Calculated properties

Q: What does PBE+D3(BJ) give for a sheet of α-PtO2 (P-3m1) (2 layers)?
A: The cleavage energy is 0.51 J/m2.

Task: estimate the PET-OMat-S (machine-learned potential) result for Cd1 Ni1 O2 (P3m1, no. 156).
Answer: V/N 14.5 Å³/atom

Q: What does DFT (PBE) give for a neutral tellurium vacancy in ordered GeS$_{0.5}$Te$_{0.5}$ (Cm, no. 8) (supercell of 36 atoms)?
A: The average outward movement of the atoms coordinating the defect site is -0.158 Å and the maximum change in position of a host atom is 0.596 Å.

As measured, Si (Ia-3) has a band gap of 0.03 eV (BC8, direct).
Task: estimate the HSE03 result for Si (Ia-3).
Answer: calculated band gap 0.00 eV

Q: What does PET-OMAD-S (machine-learned potential) give for Mo1 S8 V1 W2 (Pmm2, no. 25) (remark: doubtful: it includes the strain energy of another functional's geometry)?
A: The mixing enthalpy with respect to Pmm2 W$_3$VS$_8$ and Pmm2 Mo$_3$VS$_8$ is -1.636 meV/atom.

Q: What does DFT (PBE) give for the (110) surface of HfSiO4 (F-43m) (11.7 Å film)?
A: The surface energy per unit area is 1.52 J/m2.

Task: estimate the MACE-MPA-0 (machine-learned potential) result for an ordered Mg$_{0.5}$Cd$_{0.25}$Zn$_{0.25}$O(110) slab (P4mm, no. 99) (11.0 Å thick layer).
Answer: surface energy per unit area 0.50 J/m2

Q: What does r2SCAN+D3(BJ) give for a neutral niobium vacancy (next to 4 S and 2 Se) in Nb1 S1 Se1 (Pm, no. 6) (supercell of 36 atoms) (remark: doubtful)?
A: The near-Fermi-level density of states (DOS, window half-width ≈ 0.4 eV) is 0.479 states/eV per atom.

Experimentally, LaBr2 (P63/mmc) has a = 4.099, c = 13.9 Å.
Task: estimate the PBE+D3(BJ) result for 2H-lanthanum dibromide (P6$_3$/mmc, no. 194).
Answer: cell parameter a 4.074 Å and lattice constant c 13.68 Å

Q: What does DFT (PBE) give for the (001) surface of VW2Si6 (Fmmm) (13.6 Å film)?
A: The E$_{vac}$ − E$_F$ is 4.30 eV.

Task: estimate the PET-OMat-S (machine-learned potential) result for Be2 Nb1 Si2 Y1 (P-3m1, no. 164).
Answer: elastic constant C$_{44}$ 116.6 GPa

Q: What does DFT (PBEsol) give for C6 Ta1 V4 W1 (P-6, no. 174)?
A: The formation energy per atom is -0.14 eV atom⁻¹.

Q: What does DFT-LDA give for a two-dimensional crystal of Bi1 Nb1 O6 Sn2 (R3, no. 146) (2-layer) (remark: doubtful)?
A: The EA is 3.30 eV.

Experimentally, S1 Se1 Sn1 (alloy, P-3m1) has a band gap of 1.59 eV (nanostructure, diffuse reflectance).
Task: estimate the RPBE+D3 result for a two-dimensional crystal of S1 Se1 Sn1 (C2/m, no. 12) (3-layer).
Answer: calculated band gap 0.98 eV

Q: What does PBE+D3 give for a lanthanum lutetium oxide(11-20) slab (P3m1, no. 156) (7.5 Å thick layer)?
A: The ionization potential is 4.01 eV.

Task: estimate the rigid-ion Morse (force field) result for ordered SrZr$_{0.5}$Ti$_{0.5}$O$_3$ (P4/m, no. 83).
Answer: V/N 13.2 Å³/atom

Task: estimate the r2SCAN+SOC result for a P2 Ru2 Y1(100) slab (I4/mmm, no. 139) (10.0 Å thick layer) (remark: doubtful: it includes the strain energy of another functional's geometry).
Answer: surface energy per unit area 2.00 J/m2

In the lab, TlI (Cmcm) shows an electron affinity of 3 eV.
Task: estimate the DFT (PBEsol) result for a CsCl-type thallium iodide(110) slab (14.9 Å thick layer).
Answer: EA 3.92 eV

Task: estimate the r2SCAN meta-GGA result for Bi substituting for Hf (site 2 of 2) in Hf4TiSe10 (C2/m) (12.5% Bi) (remark: doubtful).
Answer: near-Fermi-level density of states (DOS, window half-width ≈ 0.4 eV) 0.152 states/eV per atom

Task: estimate the DFT-LDA result for an Al2 Cu1 Ir1(110) slab (P4/mmm, no. 123) (12.6 Å thick layer) (remark: doubtful: it includes the strain energy of another functional's geometry).
Answer: surface energy per unit area 1.71 J/m2

Q: What does rev-vdW-DF2 give for ordered Hf$_{0.25}$Zr$_{0.75}$N (Pm-3m, no. 221)?
A: The near-Fermi-level density of states (DOS, window half-width ≈ 0.4 eV) is 0.320 states/eV per atom.

Q: What does LAK give for Mn1 O6 Se2 (P2$_1$/c, no. 14)?
A: The calculated max. energy gap near E$_F$ is 2.034 eV and the calculated E$_{LUMO}$ − E$_{HOMO}$ is 2.034 eV.

Task: estimate the PBE+D3(BJ) result for the (001) surface of InAlO3 (C2/m) (17.6 Å film) (remark: doubtful: it includes the strain energy of another functional's geometry).
Answer: surface energy per unit area 1.68 J/m2

Q: What does GW (G0W0 from PBE) give for ordered Zr$_{0.75}$Ti$_{0.25}$O$_2$ (I-42m, no. 121)?
A: The calculated band gap is 5.12 eV.